First-principles data

BLYP gives Cd incorporated on the Ga sublattice in ordered YZn2Ga0.5Al1.5 (P-4m2, no. 115) (1 in 4) a D(E) averaged from about 0.4 eV below to about 0.4 eV above EF of 0.279 states/eV per atom.

r2SCAN meta-GGA gives Au2In3Sb (P-4m2, no. 115) a D(E) averaged from about 0.4 eV below to about 0.4 eV above EF of 0.335 states/eV per atom.

DFT-LDA gives NiCu2Si (I-4m2, no. 119) a D(E) averaged from about 0.4 eV below to about 0.4 eV above EF of 0.427 states/eV per atom.

HSEsol gives Cu4SiGeTe6 (Cm) a D(E) averaged from about 0.4 eV below to about 0.4 eV above EF of 0.082 states/eV per atom.

r2SCAN meta-GGA predicts that TaW4Mo (P2_1/m, no. 11) has a D(E) averaged from about 0.4 eV below to about 0.4 eV above EF of 0.395 states/eV per atom.

LAK gives Ir incorporated on the Co sublattice in MgCoGe (P4/nmm, no. 129) (1 in 8) a D(E) averaged from about 0.4 eV below to about 0.4 eV above EF of 0.434 states/eV per atom.

DFT (PBEsol) predicts that CuInCr4S8 (F-43m) (remark: doubtful: the moment doesn't fit the electron count, so bands are partly filled on this k-mesh) has a D(E) averaged from about 0.4 eV below to about 0.4 eV above EF of 0.260 states/eV per atom, a near-EF spin polarization of 80.92 % and a max. atomic spin moment ms of 2.742 μ_B. In the lab, it shows an ordered moment of 2.54 μB (A-site ordered spinel (breathing pyrochlore), for Cr, 2 K, powder neutron diffraction).

HSE06 hybrid DFT predicts that a neutral Ta vacancy (15-fold site) in Ta4Al3 (P6/mmm, no. 191) (28-atom cell) has a D(E) averaged from about 0.4 eV below to about 0.4 eV above EF of 0.533 states/eV per atom.

DFT (PBEsol) gives a neutral C vacancy (site 1 of 2) in Ti8C3N2 (C2/m, no. 12) (26-atom cell) a D(E) averaged from about 0.4 eV below to about 0.4 eV above EF of 0.596 states/eV per atom.

HSE12s predicts that PtNi3 (P6_3/mmc, no. 194) (remark: doubtful: the cells may be in different spin or electronic states, so their differences needn't come from the stated change) has a D(E) averaged from about 0.4 eV below to about 0.4 eV above EF of 0.322 states/eV per atom, a near-EF spin polarization of -48.95 % and a max. atomic spin moment ms of 1.296 μ_B.

DFT (PBEsol) gives neutral interstitial Ge in V10Ge7 (P-31m, no. 162) (34-atom cell) a D(E) averaged from about 0.4 eV below to about 0.4 eV above EF of 0.828 states/eV per atom.

r2SCAN meta-GGA gives Ta incorporated on the Ti sublattice in TiV5W2 (I4/mmm, no. 139) (1 in 4) a D(E) averaged from about 0.4 eV below to about 0.4 eV above EF of 1.324 states/eV per atom.

MS1 predicts that NiAs-type AlP (P63/mmc) has a D(E) averaged from about 0.4 eV below to about 0.4 eV above EF of 0.144 states/eV per atom.

DFT (PBEsol) predicts that a neutral Te vacancy (next to 3 Cd and 3 Sn) in Cd4SnS3Te2 (Cm) (30-atom cell) has a D(E) averaged from about 0.4 eV below to about 0.4 eV above EF of 0.181 states/eV per atom.

vdW-DF-cx+SOC predicts that Ba2SrFeO6 (I4/m) has a D(E) averaged from about 0.4 eV below to about 0.4 eV above EF of 0.524 states/eV per atom, a max. atomic spin moment ms of 2.266 μ_B and a highest atom-resolved orbital moment mL in absolute value of 0.005 μ_B.

DFT (PBEsol) predicts that V5InC2 (Immm, no. 71) has a D(E) averaged from about 0.4 eV below to about 0.4 eV above EF of 0.646 states/eV per atom, a Voigt–Reuss–Hill shear modulus of 105.0 GPa, a VRH Young's modulus of 271.2 GPa, a Poisson's ratio (Voigt–Reuss–Hill average) of 0.292, a polycrystalline longitudinal sound velocity of 7.176 km s⁻¹ and a transverse acoustic velocity vT in polycrystalline form of 3.891 km s⁻¹.

r2SCAN meta-GGA predicts that In3FeIr4O14 (R-3m) has a D(E) averaged from about 0.4 eV below to about 0.4 eV above EF of 0.448 states/eV per atom, a near-EF spin polarization of -37.46 % and a max. atomic spin moment ms of 3.843 μ_B.

DFT (PBEsol) gives a neutral O vacancy in SrIrCoO6 (P312, no. 149) (27-atom cell) a D(E) averaged from about 0.4 eV below to about 0.4 eV above EF of 0.669 states/eV per atom.

HSE06 hybrid DFT predicts that As incorporated on the C sublattice in B6C (R-3m, no. 166) (1 in 8) has a D(E) averaged from about 0.4 eV below to about 0.4 eV above EF of 0.114 states/eV per atom.

vdW-DF2 predicts that a neutral Pt vacancy (site 1 of 4) in Pt4NiCuAl9 (Cm, no. 8) (45-atom cell) has a D(E) averaged from about 0.4 eV below to about 0.4 eV above EF of 0.440 states/eV per atom.

HSE06 hybrid DFT gives a neutral Sc-on-Y antisite (site 3 of 4) in Y4ScSe7 (Cm, no. 8) (36-atom cell) a D(E) averaged from about 0.4 eV below to about 0.4 eV above EF of 0.157 states/eV per atom.

DFT (PBEsol) gives MgLaCu2Ga2 (C2/m, no. 12) (remark: doubtful: it relaxed to a cell whose proportions differ from the given one's by over 8%) a D(E) averaged from about 0.4 eV below to about 0.4 eV above EF of 0.583 states/eV per atom.

HISS gives a neutral Ca vacancy in Ca2NiAgC (P4/mmm, no. 123) (30-atom cell) a D(E) averaged from about 0.4 eV below to about 0.4 eV above EF of 0.269 states/eV per atom.

HSE06 hybrid DFT predicts that neutral interstitial Sc in ScNiSi3 (Cmmm, no. 65) (50-atom cell) has a D(E) averaged from about 0.4 eV below to about 0.4 eV above EF of 0.180 states/eV per atom.

rVV10 predicts that Bi incorporated on the Hf sublattice (site 1 of 2) in Hf2ZrTaS8 (P2/m, no. 10) (1 in 4) has a D(E) averaged from about 0.4 eV below to about 0.4 eV above EF of 0.367 states/eV per atom.

HSE06 hybrid DFT gives TaW3Se6Te2 (P-6m2) a D(E) averaged from about 0.4 eV below to about 0.4 eV above EF of 0.175 states/eV per atom.

HSE12s predicts that Ge incorporated on the Al sublattice (site 1 of 3) in TiAl5 (C2/m, no. 12) (1 in 30) has a D(E) averaged from about 0.4 eV below to about 0.4 eV above EF of 0.470 states/eV per atom.

r2SCAN+SOC predicts that Sc3Pt2Zn9 (C2/m, no. 12) has a D(E) averaged from about 0.4 eV below to about 0.4 eV above EF of 0.443 states/eV per atom.

vdW-DF2 gives ordered Cs0.5Rb0.5CdSb (P4mm, no. 99) a D(E) averaged from about 0.4 eV below to about 0.4 eV above EF of 0.138 states/eV per atom.

DFT (PBEsol) gives Cl incorporated on the O sublattice in Y4O (Pm-3m, no. 221) (1 in 8) a D(E) averaged from about 0.4 eV below to about 0.4 eV above EF of 1.131 states/eV per atom.

HSE06 hybrid DFT gives W incorporated on the Nb sublattice (site 1 of 4) in Ta2Nb4As3P3 (Cm, no. 8) (1 in 12) a D(E) averaged from about 0.4 eV below to about 0.4 eV above EF of 0.202 states/eV per atom.

HSE06 hybrid DFT gives a neutral Ge-on-W antisite (next to 3 Ge and 7 Si) in VW4Ge2Si8 (Fmm2, no. 42) (45-atom cell) a D(E) averaged from about 0.4 eV below to about 0.4 eV above EF of 0.137 states/eV per atom.